Computed values

Compound, Symmetry, System, Method, Remark, Result, measured
nickel niobate, #60, -, PBE0, -, volume per atom 11.1 Å³/atom, volume = 11.09 Å³/atom (diffraction)
xenotime yttrium orthophosphate, #141, based on the r2SCAN crystal structure, mBJ, -, calculated bandgap 7.37 eV, "optical gap = 8.55 eV (powder, 7 K, exciton peak in VUV luminescence excitation spectrum)"
Ba3 Ge1 S5, #62, -, HSE06 hybrid DFT, -, formation energy -1.77 eV atom⁻¹, -
Be4B, P4/nmm, -, B3LYP, -, compression modulus 140 GPa, "bulk modulus = 123 GPa (298 K, adiabatic)"
tungsten(VI) oxytetrachloride, #79, -, BLYP, -, NAC-corrected ω_max at Γ 866 cm^-1, -
Ce1 P2 S7 Tl2, #14, -, optB86b-vdW, -, formation energy -0.77 eV atom⁻¹, -
TiOCl, Pmmn, -, PBE0, -, calculated direct gap E_g^dir 3.18 eV, band gap = 1.8 eV (bulk)
inverse spinel copper(II) ferrite, #74, -, r2SCAN0, -, spin magnetic moment μ_S on the copper atom 0.77 Bohr magnetons; spin magnetic moment μ_S on the iron atom 4.07 Bohr magnetons, -
Y5Sn3, P63/mcm, -, RPBE, -, formation energy -0.74 eV atom⁻¹, "formation enthalpy = -582.4 kJ/mol, or -0.7545 eV/atom (calorimetry)"
F1 O5 Pb1 Se1 V1, #61, -, HSEsol, -, calculated direct gap E_g^dir 4.11 eV, -
H4 Mg10 O18 Si3, #34, -, r2SCAN+D4, -, compression modulus 155 GPa, "H4 Mg10 O18 Si3 (superhydrous phase B, Pnnm): bulk modulus = 132.2 GPa (300 K, Birch-Murnaghan fit, pressure derivative fixed at 5.8, in situ X-ray diffraction)"
Ba4 Ga5 Li1 Se12, #114, -, RPBE, -, cell length a 14.104 Å; c 6.676 Å, "a = 13.591, c = 6.515 Å (93 K, diffraction)"
zinc-blende indium(III) arsenide, -, structure relaxed with r2SCAN+rVV10, evGW0, -, calculated direct gap E_g^dir 0.38 eV, band gap = 0.36 eV
alpha-magnesium metal, -, -, "PET-MAD, harmonic, on a structure that the potential relaxed and DFT didn't", "the same as without the splitting, since it has no polar mode", NAC-corrected ω_max at Γ 257 cm^-1, -
delafossite silver indium oxide, #166, -, vdW-DF2, -, calculated direct gap E_g^dir 0.73 eV, "smallest direct gap = 3.0 eV (3-layer polytype, powder, diffuse reflectance)"
Al2 Co3 O12 Si3, #230, -, PBE+U, -, cell length a 11.585 Å, a = 11.46 Å (diffraction)
alpha-zirconium monosilicide, #62, -, revTPSS, -, volume per atom 17.4 Å³/atom, volume = 17.41 Å³/atom (diffraction)
cubic Laves phase ScNi2, -, -, vdW-DF2, -, net spin moment 0.00 μB per atom, -
bismuth thiophosphate, #73, structure relaxed with r2SCAN+rVV10, G₀W₀@PBE, -, calculated direct gap E_g^dir 2.34 eV, -
Ba2 O7 Si2 Zn1, #15, -, HSE06 hybrid DFT, -, electronic contribution to the dielectric constant 2.87, -
covellite copper monosulfide, -, -, BLYP, -, volume per atom 18.5 Å³/atom, volume = 17.04 Å³/atom (diffraction)
MAX-phase Ti2GaN, -, -, AM05, -, shear modulus (isotropic average) 119 GPa; isotropic modulus of elasticity E 291 GPa; isotropic Poisson ratio ν 0.218; elastic stiffness constant C11 326 GPa; elastic stiffness constant C12 86.7 GPa; elastic stiffness constant C13 105 GPa, -
Pd3 Si1, #62, -, optB88-vdW, -, formation energy -0.55 eV atom⁻¹, formation enthalpy = -252.3 kJ/mol
rock-salt sodium fluoride, #225, -, rev-vdW-DF2, -, shear modulus (isotropic average) 32.7 GPa; isotropic modulus of elasticity E 80.1 GPa; isotropic Poisson ratio ν 0.223; elastic stiffness constant C11 104 GPa; elastic stiffness constant C12 20.1 GPa; elastic stiffness constant C13 20.1 GPa, "shear modulus = 31 GPa (cubic, polycrystal, 293 K), Young's modulus = 77 GPa (cubic, 293 K, polycrystal average from single-crystal data), Poisson's ratio = 0.24 (single crystal, 300 K, isotropic average of handbook single-crystal elastic constants), C11 = 97.3 GPa (298 K, ultrasonic pulse superposition), C12 = 24.59 GPa (300 K)"